{"formula": "Zn4STe3", "sg": "I-42m", "xc": "DFT-PBEsol", "remark": "doubtful", "mean electronic relative permittivity": 8.435, "long-wavelength refractive index (mean over directions)": 2.904}
{"formula": "CaZnO2", "sg": "#62", "case": "(001) surface, t_film = 10.7 Å", "xc": "MACE-MPA-0 (machine-learned potential)", "surface energy [J/m²]": 1.07}
{"formula": "ordered In0.6Al0.4P", "sg": "#8", "case": "neutral missing aluminum atom (VAl) (site 1 of 2), 30-atom supercell, referenced to the pure elements", "xc": "DFT-r2SCAN", "formation energy [eV]": 4.65}
{"formula": "Cu5GaAl2", "sg": "#139", "case": "(100) surface, t_film = 10.5 Å", "xc": "DFT-PBEsol", "density of states within about 0.2 eV of the Fermi level [states/eV per atom]": 0.291}
{"formula": "CuAsO4", "sg": "#82", "xc": "DD-r2SCANH", "calculated widest gap near the Fermi level [eV]": 3.134, "calculated gap between filled and empty levels [eV]": 2.588}
{"formula": "Mg14NiSn", "sg": "P-6m2", "case": "neutral Mg vacancy (next to 10 Mg and 2 Ni), 32-atom cell, from the pure elements", "xc": "DFT-HSE06", "remark": "doubtful: it includes the strain energy of another functional's geometry", "formation energy [eV]": 0.42}
{"formula": "La2PdSi3", "sg": "#191", "case": "neutral interstitial lanthanum (La_i), 24-atom supercell, referenced to the pure elements", "xc": "DFT-r2SCAN", "formation energy [eV]": 4.21}
{"formula": "Li2BaSrBi2", "sg": "#164", "case": "(11-20) surface, t_film = 4.9 Å", "xc": "HSE12s", "calculated band gap [eV]": 0.93}
{"formula": "YNi2CuGa4", "sg": "R-3m", "case": "(10-10) surface, 5.8 Å film", "xc": "DFT-HSE06", "remark": "doubtful: it includes the strain energy of another functional's geometry", "surface energy [J/m²]": 1.43}
{"formula": "AgAlSe2", "sg": "#156", "case": "(11-20) surface, t_film = 5.6 Å", "xc": "DFT-HSE06", "ionization potential [eV]": 6.16}
{"formula": "HfSnS3Te", "sg": "P3m1", "xc": "HSE03", "remark": "doubtful", "density of states within about 0.4 eV of the Fermi level [states/eV per atom]": 0.183}
{"formula": "NbCo8", "sg": "#71", "xc": "DFT-r2SCAN", "volume [Å³ per atom]": 11.5}
{"formula": "Ni3Co2Pt", "sg": "#6", "xc": "DFT-HSE06", "remark": "doubtful: it includes the strain energy of another functional's geometry", "energy of mixing from NiPt and NiCo in the P2/m structure [meV/atom]": -28.49}
{"formula": "TaW3S3Se5", "sg": "P1", "case": "Bi substituting for W (next to 1 S and 5 Se), 1 in 6", "xc": "rVV10", "substitution energy [eV]": 4.51}
{"formula": "LaPdGaAl", "sg": "#160", "case": "(11-20) surface, t_film = 8.5 Å", "xc": "DFT-PBEsol", "surface energy [J/m²]": 1.34}
{"formula": "AuGaSe2", "sg": "#33", "case": "(010) surface, t_film = 4.3 Å", "xc": "DFT (LDA)", "ionization potential [eV]": 6.02}
{"formula": "Mg3V2O8", "sg": "#166", "case": "(0001) surface, t_film = 13.7 Å", "xc": "DFT-HSE06", "electron affinity [eV]": 4.97}
{"formula": "Mg4CoRh3Si2", "sg": "#38", "xc": "DFT-r2SCAN", "density [g/cm³]": 5.595, "mean distance to the nearest neighbour [Å]": 2.423, "lattice constant a [Å]": 4.276, "lattice constant b [Å]": 8.473, "lattice constant c [Å]": 8.536, "mean distance from Co to its 3 nearest neighbours [Å]": 2.320}
{"formula": "LiTaCoGa", "sg": "F-43m", "case": "(110) surface, 8.3 Å film", "xc": "DFT-r2SCAN", "surface energy [J/m²]": 2.19}
{"formula": "Al8NP7", "sg": "#115", "case": "neutral interstitial phosphorus (P_i), 64-atom supercell, referenced to the pure elements", "xc": "DFT-r2SCAN", "remark": "doubtful", "formation energy [eV]": 3.36}
{"formula": "Pt6Pd5Ga", "sg": "#71", "xc": "DFT (LDA)", "density of states within about 0.4 eV of the Fermi level [states/eV per atom]": 1.229}
{"formula": "LaZnSi", "sg": "#119", "case": "(100) surface, t_film = 4.2 Å", "xc": "HISS+SOC", "remark": "doubtful: it includes the strain energy of another functional's geometry", "surface energy [J/m²]": 1.19}
{"formula": "Ba4S3O", "sg": "#215", "xc": "AM05", "mean electron effective mass [electron masses]": 0.39}
{"formula": "ordered CuIn1.5Ga0.5", "sg": "#115", "case": "silver-on-indium substitution (AgIn) (site 2 of 3), sublattice concentration 1/12", "xc": "DFT-HSE06", "density of states within about 0.4 eV of the Fermi level [states/eV per atom]": 0.293}
{"formula": "Ti2In5", "sg": "#127", "case": "zirconium-on-titanium substitution (ZrTi), sublattice concentration 1/8", "xc": "DFT-HSE06", "density of states within about 0.4 eV of the Fermi level [states/eV per atom]": 0.490}
{"formula": "MoRu2Co", "sg": "#25", "xc": "PET-OMat-S (machine-learned potential)", "volume [Å³ per atom]": 13.4}
{"formula": "Cr4AlB6 MAB phase", "case": "germanium-on-aluminum substitution (GeAl), sublattice concentration 1/4", "xc": "DFT-r2SCAN", "lattice constant a [Å]": 2.936, "lattice constant b [Å]": 21.19, "lattice constant c [Å]": 2.913, "mean distance from the doped site to its 2 nearest neighbours [Å]": 2.249, "change in volume per atom [%]": -0.198}
{"formula": "Au5Ag4Al", "sg": "#123", "case": "(110) surface, t_film = 8.3 Å", "xc": "DFT-PBEsol", "remark": "doubtful", "density of states within about 0.2 eV of the Fermi level [states/eV per atom]": 0.275}
{"formula": "KBiS2", "sg": "#164", "xc": "TPSS", "calculated smallest direct gap [eV]": 1.846, "lab value": "KBiS2 (alloy, Fm-3m): band gap = 1.23 eV (diffuse reflectance)"}
{"formula": "ordered YSi1.5Ge1.5", "sg": "#12", "xc": "DFT-r2SCAN", "bulk modulus [GPa]": 85}
{"formula": "AgAlS2", "sg": "P3m1", "case": "Bi substituting for Ag, 1 in 9", "xc": "DFT-r2SCAN", "net spin moment of the cell [μB]": 2, "largest spin moment on one atom [μB]": 0.407}
{"formula": "NbCo4Ni", "sg": "#216", "case": "neutral missing niobium atom (VNb), 24-atom supercell", "xc": "DFT-r2SCAN", "density of states within about 0.4 eV of the Fermi level [states/eV per atom]": 1.034, "spin polarisation near the Fermi level [%]": -57.80, "net spin moment of the cell [μB]": 28.14, "largest spin moment on one atom [μB]": 1.873}